Computed values

With DFT (PBEsol), we obtain for Cs5F4Cl (space group #12) (shear strain of +3.38% between the [100] and [010] directions) a static dielectric constant of 14.

Calculations on RbKBr2 (space group #166) with DFT (PBEsol) yield a static dielectric constant of 5.

With DFT (PBEsol), we obtain for Ba2Zn2O2SeTe (space group #156) (remark: doubtful) a static dielectric constant of 12.

Calculations on NaBeAs (space group P4/nmm) with DFT (r2SCAN) yield a static dielectric constant of 13.

Calculations on CaBeF4 (space group I41/a) with DFT (r2SCAN) yield a static dielectric constant of 7.

In experiments on unstrained SrHfO3 (orthorhombic perovskite, Pnma), the static permittivity is 26.2 (300 K, parallel-plate capacitance). Calculations on SrHfO3 (space group #63) (+1.5% equibiaxial strain in (001)) with DFT (r2SCAN) yield a static dielectric constant of 31.

Calculations on CaGeIn4O8 (space group #160) with DFT (PBEsol) yield a static dielectric constant of 15.

Calculations on Ca4Po3Te (space group #221) (+3.6% equibiaxial strain in (001)) with DFT (r2SCAN) yield a static dielectric constant of 15.

With DFT (PBEsol), we obtain for RbK3O2 (space group P-4m2) a static dielectric constant of 9.

Calculations on Ge2N2O (space group #36) (+2% axial strain in the [010] direction) with DFT (r2SCAN) yield a static dielectric constant of 7.

With DFT (r2SCAN), we obtain for LiZn2ScSe4 (space group #121) (P = 0.5 GPa) a static dielectric constant of 9.

Calculations on K2PdH6 (space group #225) with DFT-LDA yield a static dielectric constant of 6.

Calculations on KMgAsCl6 (space group P312) (on the lattice of KMgSbCl6) with DFT (r2SCAN) yield a static dielectric constant of 17.

With DFT (r2SCAN), we obtain for KIrTe2 (space group #164) a static dielectric constant of 12.

With r2SCAN+D3(BJ)-ATM, we obtain for CsHS (space group #11) a static dielectric constant of 6.

Calculations on BeHg2MgTe4 (space group #82) with DFT (PBEsol) (remark: doubtful) yield a static dielectric constant of 15.